Simulation summary

At the LAK level, L12 PtFe3 in Pm-3m shows a magnetic moment per atom of 2.37 μB/atom. In the lab, Fe0.75Pt0.25 (alloy, Fm-3m) shows a saturation moment per atom of 2.02 μB (experiment).

At the SCAN level, a nanosheet of In2SeS (remark: doubtful) shows an E_vac − E_VBM of 6.52 eV.

According to DFT (LDA), Ce2ZrS6 in P-3m1 has an E_form of -1.76 eV per atom.

At the DFT-PBEsol level, HfSi3C4 in P-4m2 (remark: doubtful: the cell is unstable against strain in DFT) shows a c11 of 412.0 GPa, a c12 of 41.17 GPa, a c13 of 134.1 GPa, a c33 of 335.9 GPa and a c44 of -24.18 GPa.

According to DFT-PBEsol, YInN2 in P4/mmm (-1% biaxial strain in the (001) plane) has a computed E_gap of 0.00 eV.

At the AM05 level, TiSiC2 in P6_3mc shows a computed direct band gap of 1.177 eV.

According to DFT-PBE, WNbO4 in Cmmm (+2.4% biaxial strain in the (001) plane) has an atomic volume of 12.0 Å³ per atom.

According to HSE06@PBE, β-gallium selenide in P6_3/mmc has a computed E_gap of 1.56 eV. Experiment gives it a band gap of 2.0 eV.

According to MACE-MPA-0 (machine-learned potential), RuTiSr2O6 in I4/m has a c11 of 236.1 GPa, a c12 of 107.2 GPa, a c13 of 117.5 GPa, a c33 of 257.5 GPa and a c44 of -41.27 GPa.

According to PET-OMat-S (machine-learned potential), GaSc2N3 in P-3m1 has an atomic volume of 11.0 Å³ per atom.

According to DFT-PBEsol, PZT 50/50 (Pb2ZrTiO6) in P4mm has an atomic volume of 13.5 Å³ per atom.

According to rev-vdW-DF2, InAuAsCl in P3m1 has an atomic volume of 29.8 Å³ per atom.